Computed values

1. orthorhombic LaCoGe3 in Cmmm, orthorhombic: DFT-r2SCAN calculated Eg 0.00 eV; vs observed: LaCoGe3 (I4mm): band gap 0 eV (a metal, no gap)
2. orthorhombic BaLaInO4 in Pca21, orthorhombic: r2SCAN shifted to the HSE06 gap lowest photon energy with direct absorption coefficient α_dir ≥ 1 μm⁻¹ 4.63 eV, calculated onset–gap separation (E_onset − E_gap) 0.46 eV, lowest photon energy with direct absorption coefficient α_dir ≥ 10 μm⁻¹ 5.30 eV, coefficient of direct absorption for 589 nm light 0.00 per μm, photovoltaic efficiency limit of a 0.5 μm film from direct optical transitions 0.0 %